Calculated properties

- BaIBr (space group Pnma): r²SCAN+rVV10 K_0 30 GPa
- orthorhombic Cu2CdSiS4 (space group Pmn21, No. 31): r²SCAN+rVV10, averaged at 300 K mean hole effective mass m_h* 1.14 mₑ
- monoclinic Ta2As4O15 (space group P21, No. 4): an optimally tuned hybrid (PBE-based) tuned short-range Fock exchange fraction α 27.7 %, Wannier spread Ω of the orbital used for tuning 1.28 Å²
- monoclinic LaAs2P3 (space group P21/m, No. 11): r²SCAN+rVV10 calculated density 4.78 g/cm³, signed distance to the hull of all other phases (positive above) 56 meV atom⁻¹, E_coh per atom 4.12 eV atom⁻¹
- rhombohedral Sr6Rh5O15 (space group R32, No. 155): r2SCAN E_f -2.0 eV atom⁻¹
- hexagonal Th2NiP2 (space group P63/mmc, No. 194), (10-10) slab, nonmagnetic calculation: r2SCAN E_surf 1.6 J m⁻²
- hexagonal Hf3Se2 (space group P63/mmc, No. 194), (10-11) slab: r²SCAN+D4 E_surf 1.8 J m⁻²
- hexagonal PtSn, (10-10) slab: RPBE CO adsorption energy (RPBE) -0.30 eV, COOH adsorption energy (RPBE) 0.10 eV, difference in adsorption energies ΔΔE_ads(CO − COOH) at the RPBE level -0.39 eV
- cubic Cu3Ni4ZrO12 (space group Im-3, No. 204): r2SCAN volume per atom 9 Å³/atom
- orthorhombic Ca3AuN (space group Pnma, No. 62), (001) slab: r2SCAN E_surf 0.8 J m⁻²
- orthorhombic RaTm2O4 (space group Cmcm, No. 63): r2SCAN volume per atom 16 Å³/atom
- cubic HfOs (space group Pm-3m, No. 221), (110) slab: r2SCAN E_surf 2.8 J m⁻²
- monoclinic AsTe2 (space group C2, No. 5): optB86b-vdW volume per atom 31 Å³/atom
- rock-salt HfN (space group Fm-3m), compare: structure: PBEsol PBEsol equilibrium volume 11.40 Å³/atom, E_f (PBEsol) -1.875 eV atom⁻¹; vs experiment: volume = 11.53 Å³/atom (diffraction), formation enthalpy = -373.6 kJ/mol, or -1.936 eV/atom (298 K, Kubaschewski thermochemical tables)
- monoclinic TmMoO4 (space group C2/c, No. 15): r2SCAN K_0 175 GPa
- rhombohedral LuZrN2 (space group R-3m, No. 166), (10-14) slab: r2SCAN E_surf 1.5 J m⁻²